DFT results

crystal & symmetry & case & lab value & method & remark & ω$_{max}$(Γ) [cm^-1] \\
\hline
orthorhombic SiGe & Pmma, No. 51 & - & Si0.5Ge0.5 (diamond-type random alloy, Fd-3m): highest zone-centre phonon 490 cm⁻¹ (film, 300 K, Raman scattering) & PET-MAD-S 1.6 (machine-learned potential) & without LO-TO splitting & 481 \\
hexagonal Zn$_{5}$C$_{2}$Te & P$\bar{6}$2m, No. 189 & - & - & PBE & without LO-TO splitting & 769 \\
orthorhombic Cs$_{2}$Pt$_{3}$S$_{2}$Se$_{2}$ & Fmm2, No. 42 & -1.5% [100] uniaxial strain & - & SevenNet-l3i5 (machine-learned potential) & without LO-TO splitting & 305 \\
rhombohedral Cd$_{4}$S$_{3}$Se & R3m, No. 160 & - & - & PBE & without LO-TO splitting & 279 \\
cubic TiLi$_{2}$Al & Fm$\bar{3}$m, No. 225 & - & - & MACE-MPA-0 (machine-learned potential) & without LO-TO splitting & 435 \\
Sc3AlN4 & P-43m & +1.5% uniaxial strain along [110], other dimensions held & - & SevenNet-0+D3(BJ) (machine-learned potential) & without LO-TO splitting & 675 \\
rhombohedral Ca$_{8}$ZnSnO$_{10}$ & R$\bar{3}$m, No. 166 & - & - & MACE-MPA-0 (machine-learned potential) & without LO-TO splitting & 511 \\
cubic spinel ZnIn$_{2}$O$_{4}$ & - & - & - & PBEsol & without LO-TO splitting & 575 \\
orthorhombic TaW & Cmmm, No. 65 & - & - & MACE-MPA-0 (machine-learned potential) & without LO-TO splitting & 179 \\
monoclinic Nb$_{2}$MoGeSi$_{5}$ & Cm, No. 8 & - & - & PET-OMat-S (machine-learned potential) & without LO-TO splitting & 371 \\
NaCl-type LuBi & - & - & - & MACE-MPA-0 (machine-learned potential) & without LO-TO splitting & 112 \\
trigonal PbSi$_{3}$C$_{2}$Ge$_{2}$ & P3m1, No. 156 & - & - & GFN1-xTB (tight binding) & without LO-TO splitting & 758 \\
rhombohedral InSc$_{2}$AlS$_{6}$ & R3, No. 146 & - & - & MACE-MPA-0 (machine-learned potential) & without LO-TO splitting & 323 \\
CuAl2-type Zr$_{2}$Rh & - & biaxial ε$_{∥}$ = -1.5%, (001) plane & - & PBEsol & without LO-TO splitting & 209 \\
rhombohedral Hf$_{2}$Si$_{3}$C$_{5}$ & R3m, No. 160 & - & - & PET-MAD-S 1.6 (machine-learned potential) & without LO-TO splitting & 884 \\
hexagonal ScB$_{2}$N$_{3}$ & P6$_{3}$/mcm, No. 193 & - & - & rev-vdW-DF2 & without LO-TO splitting & 1187 \\
MnFePtCo & P4mm & - & - & MACE-MPA-0 (machine-learned potential) & without LO-TO splitting & 253 \\
CdI2-type PtSe$_{2}$ & - & biaxial ε$_{∥}$ = +1.2%, (0001) plane & - & vdW-DF-C09 & without LO-TO splitting & 214 \\
monoclinic PdNi$_{3}$Si$_{4}$ & Pm, No. 6 & - & - & SevenNet-l3i5 (machine-learned potential) & without LO-TO splitting & 381 \\
hexagonal TaVN$_{2}$ & P$\bar{6}$m2, No. 187 & biaxial ε$_{∥}$ = -2%, (0001) plane & - & r2SCAN & without LO-TO splitting & 677 \\
orthorhombic HfTaTiO$_{6}$ & Imm2, No. 44 & - & - & MACE-MPA-0 (machine-learned potential) & without LO-TO splitting & 648 \\
rhombohedral In$_{2}$PAs & R$\bar{3}$m, No. 166 & - & - & MACE-MPA-0 (machine-learned potential) & without LO-TO splitting & 187 \\
cubic Li$_{3}$NbS$_{4}$ & P$\bar{4}$3m, No. 215 & biaxial ε$_{∥}$ = +1.5%, (001) plane & - & PET-OMat-S (machine-learned potential) & without LO-TO splitting & 467 \\
monoclinic RuCo & Pm, No. 6 & - & - & SevenNet-l3i5 (machine-learned potential) & without LO-TO splitting & 309 \\
wurtzite BAs & P6$_{3}$mc, No. 186 & biaxial ε$_{∥}$ = +1%, (0001) plane & unstrained BAs (zinc blende, F-43m): highest zone-centre phonon 698 cm⁻¹ (single crystal, 294 K, Raman spectroscopy) & PBE & without LO-TO splitting & 679 \\
rock-salt GaN & Fm$\bar{3}$m, No. 225 & - & GaN (F-43m): highest zone-centre phonon 552 cm⁻¹ & PBE & without LO-TO splitting & 206 \\
alpha-quartz SiO$_{2}$ & P3$_{1}$21, No. 152 & - & highest zone-centre phonon 1157 cm⁻¹ (1.5 K, infrared reflectivity fit) & PET-OMat-S+D3(BJ) (machine-learned potential) & without LO-TO splitting & 1129 \\
tetragonal TiRuIrAl & P4mm, No. 99 & under biaxial strain of +3.6% in the (110) plane, other dimensions fixed & - & MACE-MPA-0 (machine-learned potential) & without LO-TO splitting & 303 \\
ZrSnSe$_{4}$ & - & 2D slab, under an in-plane biaxial strain of +3% & - & PBE & without LO-TO splitting & 214 \\
rock-salt AgBr & Fm-3m & - & highest zone-centre phonon 85 cm⁻¹ (25 K, far-infrared reflection) & GFN1-xTB (tight binding) & without LO-TO splitting & 65 \\
RhIrO4 & Cmmm & at 12 GPa & - & PBEsol & without LO-TO splitting & 808 \\
HfSSe & - & 2D slab & - & PBEsol & without LO-TO splitting & 310 \\